DFT results

We ran DFT (r2SCAN) on an ultrathin sheet of HfSe$_2$ and found that its calculated largest energy gap near the Fermi level is 1.033 eV and its calculated electronic gap between occupied and empty levels is 1.033 eV. When a neutral Cl interstitial in elpasolite Cs2NaLaCl6 (space group Fm-3m) (30-atom cell) is calculated with hybrid DFT (HSE06) (remark: doubtful: the cell's symmetry or starting geometry may have kept it from a lower structure), the calculated largest energy gap near the Fermi level is 4.339 eV, the calculated electronic gap between occupied and empty levels is 0.000 eV and the maximum site-projected spin moment is 0.422 μ_B. We ran DFT (r2SCAN) on Ba-site Y in V$_2$Ba$_2$O$_7$ (space group C2/m) (doped with 25% yttrium) and found that its calculated largest energy gap near the Fermi level is 3.442 eV and its calculated electronic gap between occupied and empty levels is 0.000 eV. When undoped V2Ba2O7 (P-1) is measured, the band gap is 3.09 eV (powder, UV-visible absorption edge). We ran hybrid DFT (HSE06) on the neutral Ge self-interstitial in Sn$_4$Ge$_3$Si$_9$ (space group Pm) (supercell size: 32 atoms) and found that its calculated largest energy gap near the Fermi level is 0.474 eV and its calculated electronic gap between occupied and empty levels is 0.000 eV. When a neutral F vacancy defect (site 5 of 6) in Bi$_2$BaF$_{12}$ (space group P$\bar{1}$) (supercell size: 30 atoms) is calculated with r²SCAN+D3(BJ) (remark: doubtful: a label or description may not fit the structure that was computed), the calculated largest energy gap near the Fermi level is 3.547 eV and the calculated electronic gap between occupied and empty levels is 0.778 eV. When a neutral S vacancy defect (site 2 of 8) in Zn$_5$HgMg$_2$S$_8$ (space group P3m1) (supercell size: 64 atoms) is calculated with hybrid DFT (HSE06), the calculated largest energy gap near the Fermi level is 1.819 eV and the calculated electronic gap between occupied and empty levels is 1.819 eV. We ran M08-SO on W2Fe3Al2 (space group R3m) and found that its calculated largest energy gap near the Fermi level is 2.666 eV and its calculated electronic gap between occupied and empty levels is 2.666 eV. When K-site Sr in CaKClBr$_2$ (space group Cmcm) (1 out of 6) is calculated with r²SCAN+D3(BJ), the calculated largest energy gap near the Fermi level is 5.021 eV and the calculated electronic gap between occupied and empty levels is 0.000 eV. When Cd-site Zn (site 1 of 2) in HgCdSSe (space group Pm) (1 out of 8) is calculated with hybrid DFT (HSE06), the calculated largest energy gap near the Fermi level is 0.841 eV and the calculated electronic gap between occupied and empty levels is 0.841 eV. We ran HSE06+D3 on a neutral Se vacancy defect (site 1 of 5) in Mo$_3$WS$_3$Se$_5$ (space group P1) (supercell size: 24 atoms) and found that its calculated largest energy gap near the Fermi level is 0.617 eV and its calculated electronic gap between occupied and empty levels is 0.617 eV. We ran r²SCANh on Cs-site Rb in AuCs$_2$H$_5$ (space group I4mm) (1 out of 8) (remark: doubtful) and found that its calculated largest energy gap near the Fermi level is 2.206 eV. We ran hybrid DFT (HSE06) on a neutral P vacancy (site 3 of 3) in Ga2Al2P3As (space group Pm) (32-atom cell) (remark: doubtful: the run may have ended in a false, metastable or unconverged electronic or spin state) and found that its calculated largest energy gap near the Fermi level is 1.022 eV, its net spin magnetization integrated over the cell is 0.000 μ_B and its maximum site-projected spin moment is 0.000 μ_B. We ran hybrid DFT (HSE06) on Al$_2$InAsSb$_2$ (space group P1) and found that its calculated largest energy gap near the Fermi level is 0.950 eV and its calculated electronic gap between occupied and empty levels is 0.950 eV. When Se-site As in PdFr$_2$Se$_2$ (space group Immm) (1 out of 14) is calculated with hybrid DFT (HSE06), the calculated largest energy gap near the Fermi level is 0.899 eV, the calculated electronic gap between occupied and empty levels is 0.899 eV, the net spin magnetization integrated over the cell is 1 μ_B and the maximum site-projected spin moment is 0.357 μ_B. We ran r²SCAN0 on a neutral S antisite on the Se site (site 3 of 3) in ZnCd$_3$SSe$_3$ (space group Pm) (supercell size: 32 atoms) and found that its calculated largest energy gap near the Fermi level is 2.589 eV and its calculated electronic gap between occupied and empty levels is 2.589 eV. When Se-site As (next to 4 Zn) in Zn$_2$MgSSe$_2$ (space group Imm2) (1 out of 10) is calculated with hybrid DFT (HSE06), the calculated largest energy gap near the Fermi level is 1.799 eV, the calculated electronic gap between occupied and empty levels is 0.776 eV, the net spin magnetization integrated over the cell is 1 μ_B and the maximum site-projected spin moment is 0.308 μ_B.